DFT results

Q: What does PET-OMAD-S (machine-learned potential) give for CrMoO6 (P4mm)?
A: The volume is 14 Å³ per atom.

Task: estimate the PET-OMat-S (machine-learned potential) result for Pb6SeS5 (C2/m).
Answer: volume 28 Å³ per atom

Task: estimate the PBE result for WPO5 (Pnma).
Answer: volume 14 Å³ per atom
When WPO5 (Pna21) is measured, the volume is 13.67 Å³/atom (diffraction).

Task: estimate the SevenNet-l3i5 (machine-learned potential) result for MnRuAs (P-62m) (+3% biaxial strain in the (0001) plane).
Answer: volume 15 Å³ per atom
As measured, unstrained MnRuAs (P-62m) has a volume of 14.76 Å³/atom (diffraction).

Task: estimate the GFN1-xTB (tight binding) result for SiGe (P3m1).
Answer: volume 23 Å³ per atom

Q: What does LDA give for BaPbZr2O6 (Pmm2) (+3% uniaxial strain along [001])?
A: The volume is 14 Å³ per atom.

Q: What does rigid-ion Morse (force field) give for rutile tin dioxide (+1.5% uniaxial strain along [100])?
A: The volume is 12 Å³ per atom.
Experimentally, unstrained SnO2 (P42/mnm) has a volume of 11.91 Å³/atom (diffraction).

Task: estimate the PBE result for HfTiN (Cmmm).
Answer: volume 14 Å³ per atom

Task: estimate the PET-OMat-S (machine-learned potential) result for K6InAuS4 (R-3).
Answer: volume 35 Å³ per atom

Task: estimate the PBE+D3(BJ) result for MgI2O6 (P3) (+0.8% biaxial strain in the (0001) plane).
Answer: volume 14 Å³ per atom

Task: estimate the GFN1-xTB (tight binding) result for Si2GeSn (R3m).
Answer: volume 25 Å³ per atom

Q: What does PBEsol give for FeNiB2 (Pmc2_1) (+0.75% biaxial strain in the (001) plane)?
A: The volume is 8 Å³ per atom.

Q: What does PBE+D3(BJ) give for SnPtS4 (P-3m1)?
A: The volume is 20 Å³ per atom.

Task: estimate the MACE-MPA-0 (machine-learned potential) result for ordered CoNiGe0.5Si1.5 (Pm) (-2% uniaxial strain along [001]).
Answer: volume 12 Å³ per atom

Q: What does PBEsol give for Nb5As6 (P6_3/mcm)?
A: The volume is 18 Å³ per atom.

Q: What does PET-OMat-S (machine-learned potential) give for Ca2CrNiO6 (P4/mmm)?
A: The volume is 11 Å³ per atom.

Task: estimate the PBE result for ordered Ba0.5Sr0.5ZrS3 (P-6m2).
Answer: volume 25 Å³ per atom

Task: estimate the PBE+D3(BJ) result for LiGaCl4 (C2/m) (+3% uniaxial strain along [010]).
Answer: volume 21 Å³ per atom

Task: estimate the PBE result for tetragonal calcium titanate (-1% uniaxial strain along [110]).
Answer: volume 11 Å³ per atom
As measured, unstrained CaTiO3 (I4/mcm) has a volume of 11.76 Å³/atom (298 K, diffraction).

Task: estimate the MACE-MPA-0+D3(BJ) (machine-learned potential) result for ordered Mg0.2Zn0.8O (R3m) (at 20 GPa).
Answer: volume 11 Å³ per atom

Q: What does GFN1-xTB (tight binding) give for Al8P7As (Cm) (+2% biaxial strain in the (010) plane)?
A: The volume is 23 Å³ per atom.

Q: What does rigid-ion Morse (force field) give for ordered Sn0.5Si0.5O2 (Cmmm) (-1.2% biaxial strain in the (010) plane)?
A: The volume is 10 Å³ per atom.

Q: What does rev-vdW-DF2 give for WMo2ReS8 (Pmm2) (+2.4% uniaxial strain along [010])?
A: The volume is 18 Å³ per atom.

Task: estimate the r2SCAN result for cadmium selenate (CdSeO4) (Cmcm).
Answer: volume 14 Å³ per atom

Q: What does PW91 give for NiAl2 (I4/mmm)?
A: The volume is 13 Å³ per atom.

Task: estimate the PBEsol result for MnN2O6 (Pa-3) (-2% uniaxial strain along [111]).
Answer: volume 12 Å³ per atom
In the lab, unstrained MnN2O6 (Pa-3) shows a volume of 11.85 Å³/atom (diffraction).

Task: estimate the r2SCAN+D3(BJ) result for ordered InTe0.5Se0.25S0.25 (P3m1) (-3% biaxial strain in the (0001) plane).
Answer: volume 31 Å³ per atom

Task: estimate the MACE-MPA-0 (machine-learned potential) result for Sc3LaB (Pm-3m).
Answer: volume 23 Å³ per atom

Q: What does LDA give for CdSnP2 (R3m) (-1.6% uniaxial strain along [1-100])?
A: The volume is 25 Å³ per atom.

Q: What does PET-OMat-S (machine-learned potential) give for In5NAs4 (I-4m2)?
A: The volume is 26 Å³ per atom.

Q: What does PET-MAD-S 1.6 (machine-learned potential) give for potassium dichloroargentate (KAgCl2) (P-3m1)?
A: The volume is 26 Å³ per atom.

Task: estimate the r2SCAN result for ordered Zn1.5Mg1.5N2 (P2/m).
Answer: volume 12 Å³ per atom